{"formula": "Sr2Mn3CuO6", "sg": "Fmmm, #69", "xc": "DFT (r2SCAN)", "max. atomic spin moment ms [μ_B]": 3.190}
{"formula": "WMo2", "sg": "P-3m1, #164", "case": "(0001)-plane biaxial strain: -1%", "xc": "DFT (LDA)", "DOS near EF (about ±0.2 eV) [states/eV per atom]": 0.565, "mean carrier speed at the Fermi energy [10⁵ m/s]": 7.723, "mean in-plane stress (negative in compression) [GPa]": -4.712}
{"formula": "Cd4As2S", "sg": "P3m1, #156", "xc": "SevenNet-0 (machine-learned potential)", "compression modulus [GPa]": 29}
{"formula": "Na2Ta4O11", "sg": "R-3c, #167", "xc": "DFT-PBEsol", "conduction-band effective mass [mₑ]": 1.95}
{"formula": "PbZrTa2Se8", "sg": "Cm", "xc": "DFT-PBE", "average volume per atom [Å3/atom]": 29.8}
{"formula": "Mg2AuAg", "sg": "Fm-3m, #225", "case": "(111)-plane biaxial strain: +1.5%", "xc": "r2SCAN+rVV10", "computed energy gap [eV]": 0.00}
{"formula": "Ga3Al3P5As", "sg": "Pmm2, #25", "case": "+0.5% strain applied along the [100] axis", "xc": "DFT-PBE", "average volume per atom [Å3/atom]": 21.4}
{"formula": "Hf2GeSiO8", "sg": "I-4, #82", "case": "+1.5% strain applied along the [100] axis", "xc": "DFT-PBEsol", "computed energy gap [eV]": 4.45}
{"formula": "SnSSe", "sg": "P3m1", "case": "-0.8% biaxial strain in the (0001) plane", "xc": "PBE+D3(BJ)", "direction-averaged hole mass mh (harmonic mean) [mₑ]": 0.613, "strain energy per atom [meV per atom]": 1.425, "mean in-plane stress (negative in compression) [GPa]": -1.096}
{"formula": "Ni2AsBr", "sg": "P-6m2", "case": "at 5 GPa", "xc": "DFT-PBEsol", "cell length a [Å]": 3.523, "unit cell dimension c [Å]": 5.573, "ρ [g cm⁻³]": 7.546, "mean nearest-neighbour distance [Å]": 2.418, "shortest Ni–X distance (X in the first shell) [Å]": 2.366, "maximum first-shell Ni–neighbour separation r_max [Å]": 2.574}
{"formula": "ZrPtS2Se2", "case": "two-dimensional (2D) nanosheet, +1.5% in-plane biaxial strain", "xc": "DFT (LDA)", "computed energy gap [eV]": 0.68}
{"formula": "HfMoN2", "sg": "P-6m2, #187", "xc": "PET-OMat-S (machine-learned potential)", "C44 [GPa]": 118.8, "polycrystalline Poisson's ratio ν (Hill average)": 0.310, "longitudinal acoustic velocity (polycrystalline average) [km/s]": 6.227, "aggregate shear-wave velocity VS [km/s]": 3.270, "ΘD (elastic) [K]": 493.4}
{"formula": "zirconium germanate", "sg": "I-4m2, #119", "xc": "GW (G0W0@PBE)", "computed smallest direct gap [eV]": 5.233}
{"formula": "HfZrTi2O8", "sg": "P-4m2, #115", "xc": "SevenNet-l3i5 (machine-learned potential)", "average volume per atom [Å3/atom]": 10.8}
{"formula": "HfSi2N4", "sg": "R3m, #160", "case": "(11-20)-plane biaxial strain: -3%", "xc": "DFT-PBEsol", "average volume per atom [Å3/atom]": 9.8}
{"formula": "BaCaF2Cl2", "sg": "P4mm, #99", "xc": "SevenNet-0 (machine-learned potential)", "compression modulus [GPa]": 45}
{"formula": "Ga2PAs", "sg": "F-43m, #216", "xc": "GFN1-xTB (tight binding)", "ΔE relative to the R3m configuration [meV per atom]": 0.121}
{"formula": "VNbO4", "sg": "Imm2, #44", "xc": "DFT-PBE", "average volume per atom [Å3/atom]": 18.1}
{"formula": "lithium phosphate", "sg": "Pnma, #62", "case": "(001)-plane biaxial strain: -3%, cell clamped out of plane", "lab value": "unstrained Li3PO4 (γ, Pnma): band gap 8.0 eV (single crystal)", "xc": "DFT-PBEsol", "computed energy gap [eV]": 6.18}
{"formula": "GaBAsSb", "sg": "R3m, #160", "xc": "DFT-PBE", "compression modulus [GPa]": 74}
{"formula": "tellurium-I", "case": "-1.6% strain applied along the [1-100] axis", "lab value": "unstrained Te (P3121): highest zone-centre phonon 141.2 cm⁻¹ (powder, Raman)", "xc": "revPBE", "remark": "doubtful: the differences between the cells may be largely numerical noise or rounding; without LO-TO splitting", "maximum zone-center phonon frequency (no LO-TO splitting) [cm⁻¹]": 140}
{"formula": "ScVH2", "sg": "Pmmm, #47", "xc": "DFT-PBEsol", "cell length a [Å]": 2.882, "b-axis lattice constant [Å]": 3.015, "unit cell dimension c [Å]": 4.618, "ρ [g cm⁻³]": 4.051, "mean nearest-neighbour distance [Å]": 1.823}
{"formula": "Ge2Pb3C3Sn2", "sg": "P3m1, #156", "xc": "vdW-DF-C09", "DOS near EF (about ±0.2 eV) [states/eV per atom]": 0.239}
{"formula": "gamma-vanadium dihydride", "xc": "DFT (LDA)", "compression modulus [GPa]": 201}